{"formula": "Cs4CrGeBr12", "sg": "R-3m, no. 166", "case": "+1.5% uniaxial deformation along [0001]", "xc": "N12", "net magnetic moment [μB/atom]": 0.12}
{"formula": "Zn2Sb2O7", "sg": "C2/m, no. 12", "xc": "PET-OMat-S (machine-learned potential)", "volume [Å³/atom]": 15.0}
{"formula": "SnPt4S10", "sg": "C2/m", "case": "at 4.5 GPa", "xc": "rev-vdW-DF2", "volume [Å³/atom]": 17.5}
{"formula": "Ta8Re", "sg": "I4/mmm, no. 139", "xc": "SCAN", "calculated band gap [eV]": 0.00}
{"formula": "SrPtSbAs", "sg": "P-1, no. 2", "xc": "PET-OMAD-S (machine-learned potential)", "bulk modulus [GPa]": 74}
{"formula": "C2HgN2Se2", "sg": "C2/m", "case": "at 0.5 GPa", "xc": "r2SCAN+D3(BJ)", "mean electron effective mass [m_e]": 0.73}
{"formula": "WCo4", "sg": "I4/m, no. 87", "xc": "PET-OMat-S (machine-learned potential)", "volume [Å³/atom]": 11.6}
{"formula": "CaMg5Se6", "sg": "C2/m, no. 12", "case": "(100) biaxial strain, ε = +0.8%", "xc": "HSE06 hybrid DFT", "calculated band gap [eV]": 2.95}
{"formula": "LiAgPb2S3", "sg": "Cm, no. 8", "xc": "GGA-PBEsol", "lowest optical phonon at the zone centre (negative if imaginary) [cm⁻¹]": 43.31}
{"formula": "BaAu2Bi4", "sg": "Cmmm", "xc": "r2SCAN+D3(BJ)", "volume [Å³/atom]": 29.5}
{"formula": "SnZn4Se5", "sg": "I4/mmm, no. 139", "case": "at 10 GPa", "xc": "r2SCAN meta-GGA", "density of states within about 0.2 eV of the Fermi level [states/eV per atom]": 0.181}
{"formula": "Sc3SiS2", "sg": "Immm, no. 71", "xc": "HSE06 hybrid DFT", "calculated band gap [eV]": 0.00}
{"formula": "Pt3Rh3Al2", "sg": "Pmmm, no. 47", "case": "lattice fixed to that of Pt3Cu3Al2", "xc": "HSE06 hybrid DFT", "density of states within about 0.2 eV of the Fermi level [states/eV per atom]": 0.490}
{"formula": "Pb2SBr2", "sg": "R-3m", "xc": "DFT-LDA", "volume [Å³/atom]": 28.9}
{"formula": "V3Te2Se4", "sg": "Cm, no. 8", "case": "-2% uniaxial deformation along [010]", "xc": "PBEsol+DMFT", "largest lasting moment of a d shell in the paramagnet [μB]": 0.501, "largest instantaneous moment of a d shell [μB]": 1.948, "mass enhancement of the quasiparticles": 1.397}
{"formula": "Ba2Pd2SeS3", "sg": "P-1", "xc": "MACE-MPA-0+D3(BJ) (machine-learned potential)", "volume [Å³/atom]": 25.3}
{"formula": "lithium hexahydridoplatinate(IV)", "sg": "Fm-3m, no. 225", "case": "+2% uniaxial deformation along [110]", "xc": "DFT-LDA", "calculated smallest direct gap [eV]": 4.199}
{"formula": "CrNi5Cu2", "sg": "I4/mmm, no. 139", "xc": "MACE-MPA-0 (machine-learned potential)", "bulk modulus [GPa]": 179}
{"formula": "Zn3InAlSe6", "sg": "R3", "xc": "DFT-LDA", "mean electron effective mass [m_e]": 0.12}
{"formula": "Fe3Ir4", "sg": "I4/mmm, no. 139", "xc": "GGA-PBEsol", "remark": "doubtful", "density of states within about 0.2 eV of the Fermi level [states/eV per atom]": 1.149}
{"formula": "Co3Si", "sg": "P63/mmc", "case": "+2% uniaxial strain along [0001]", "xc": "GGA-PBEsol", "volume [Å³/atom]": 10.2}
{"formula": "cadmium(II) oxide", "sg": "Fm-3m, no. 225", "case": "+2.25% [001] uniaxial strain, lateral dimensions fixed", "experimental value": "unstrained CdO (rocksalt, Fm-3m): highest zone-centre phonon 262 cm⁻¹ (infrared measurements)", "xc": "DFT-LDA", "remark": "without LO-TO splitting", "highest zone-center phonon frequency [cm-1]": 270}
{"formula": "In2Al5P6As", "sg": "R3m, no. 160", "xc": "r2SCAN meta-GGA", "median energy of the optical transitions [eV]": 4.970}
{"formula": "Pt2CuAl4", "sg": "R-3m, no. 166", "xc": "r2SCAN meta-GGA", "volume [Å³/atom]": 15.1}